Simulation summary

Mn$_{3}$Hg$_{2}$O$_{8}$ (C2/m, no. 12) by a Pourbaix diagram (r2SCAN+U, with tabulated energies of ions and oxides) => peak proportion of atoms other than oxygen and hydrogen passing into solution or the gas phase in the 0.6 to 1.5 V window at pH 14 100 %, Pilling–Bedworth ratio for the O-containing solids formed at the material's least stable point from 0.6 to 1.5 V at pH 14 0.70, maximum Pourbaix decomposition energy at pH 14 from 0.6 to 1.5 V 0.20 eV per atom